According to PET-OMAD-S (machine-learned potential), Ga2Al3P5 [C2] has a G_VRH of 43.46 GPa, a Young's modulus E in the Hill approximation of 110.6 GPa, a Hill-averaged Poisson ratio of 0.272, an empirically predicted hardness HV of 6.562 GPa, a polycrystalline longitudinal elastic wave velocity vl of 6.731 km/s and an aggregate shear-wave velocity VS of 3.765 km/s.
At the RS-DDH level, MgBe₂S₃ [Cc] shows a computed band-gap energy of 4.53 eV.
According to DFT-r2SCAN, chalcopyrite ZnGeP₂ (+2.4% (001) biaxial strain) has an E(ε) − E(0) of 9.391 meV atom⁻¹ and a ⟨σ∥⟩ (tension positive) of 3.089 GPa.
At the HSE06+BSE level, CdI2-type SiS₂ shows a binding energy Eb of the lowest-energy direct exciton of 0.390 eV.
At the DFT-r2SCAN level, Ga3P2As [Pmn21] shows an a of 3.905 Å, a unit-cell parameter b of 11.73 Å, a lattice parameter c of 5.514 Å, a volumetric mass density of 4.551 g/cm³ and a mean NN distance of 2.372 Å.
At the GFN1-xTB (tight binding) level, InGa2P3 [P63mc] shows an atomic volume of 23.5 Å³ per atom.
According to DFT-r2SCAN, LiAgGa₂S₄ [I4̄2m] has a lowest ω_opt(Γ) (< 0 if imaginary) of 60.37 cm^-1, an ε∞ (isotropic average) of 5.333 and a n_avg (long-wavelength limit, mean over directions) of 2.309.
According to DD-PBE0+SOC, LiH₄WNS₄ [I4̄] has a computed band-gap energy of 3.33 eV.
At the DFT-r2SCAN level, Mg2AgAlSe4 [I-42m] (+2.4% biaxial strain in the (001) plane, other dimensions held) shows an E(ε) − E(0) of 10.15 meV atom⁻¹ and a ⟨σ∥⟩ (tension positive) of 2.515 GPa.
According to DFT-r2SCAN, HfTaO₄ [I4₁md] (in the unit cell of HfVO₄) has a DOS near EF (about ±0.4 eV) of 0.438 states/eV per atom.
Experimentally, NaBO2 (R-3c) has a volume of 11.08 Å³/atom (diffraction). According to DFT (LDA), NaBO₂ [I4̄2d] has an atomic volume of 8.2 Å³ per atom.
According to DFT-r2SCAN, In3BP3Sb [Amm2] (remark: without LO-TO splitting) has a maximum zone-center phonon frequency (no LO-TO splitting) of 582 cm^-1.
At the PET-OMat-S (machine-learned potential) level, Ta₂Ga [P6₃/mmc] shows a bulk modulus of 169 GPa.
According to GFN1-xTB (tight binding), SnGe₇ [R3] has a DOS near EF (about ±0.2 eV) of 0.361 states/eV per atom.
According to PET-OMat-S (machine-learned potential), LuPd₂Ag [P4/mmm] has a G_VRH of 48.48 GPa, a Young's modulus E in the Hill approximation of 127.8 GPa, a C11 of 161.2 GPa, a C12 of 86.17 GPa, a C13 of 96.48 GPa and a C33 of 177.0 GPa.
According to DFT-PBEsol, TlLiCu₂Br₄ [I222] has a directionally averaged hole effective mass (harmonic mean) of 1.159 m_e, a G_VRH of 5.93 GPa, a Young's modulus E in the Hill approximation of 15.77 GPa, a Hill-averaged Poisson ratio of 0.329 and a polycrystalline longitudinal elastic wave velocity vl of 2.131 km/s.
At the M08-SO level, CoSn₂I₆ [C2/m] shows a magnetic moment of 0.33 Bohr magnetons per atom.
At the r²SCAN+SOC level, Bi₂In₂S₅O [P1] (-1.5% (010) biaxial strain) shows a computed band-gap energy of 1.27 eV.
According to DFT-HSE06, TiIrCoAl [F4̄3m] (under an applied pressure of 16 GPa) has a lowest ω_opt(Γ) (< 0 if imaginary) of 217.5 cm^-1.
At the DFT (LDA) level, Co₂Pt₃Cu [P4/mmm] shows a DOS near EF (about ±0.4 eV) of 1.067 states/eV per atom, a spin polarization near the Fermi level of -45.35 % and a maximum site-projected spin moment of 1.849 μ_B.
At the HISS level, WMoIrCo [Pmmm] (ε_biax = +2.4% in the (001) plane, all other strains zero) shows a lowest ω_opt(Γ) (< 0 if imaginary) of 110.5 cm^-1.
At the Stillinger-Weber (force field) level, Hg₅ZnSe₂Te₄ [P3m1] shows a G_VRH of 16.40 GPa, a Young's modulus E in the Hill approximation of 44.07 GPa, a C11 of 72.42 GPa, a C12 of 36.72 GPa, a C13 of 33.19 GPa and a C33 of 71.52 GPa.
In experiments on TiAg (P4/mmm), the volume is 17.17 Å³/atom (diffraction). According to DFT-PBEsol, gamma-CuTi-type TiAg has an atomic volume of 16.6 Å³ per atom.
At the PET-MAD-S 1.6 (machine-learned potential) level, MgHgTe₂ [Pmn2₁] (under an applied pressure of 4 GPa) shows an atomic volume of 31.7 Å³ per atom.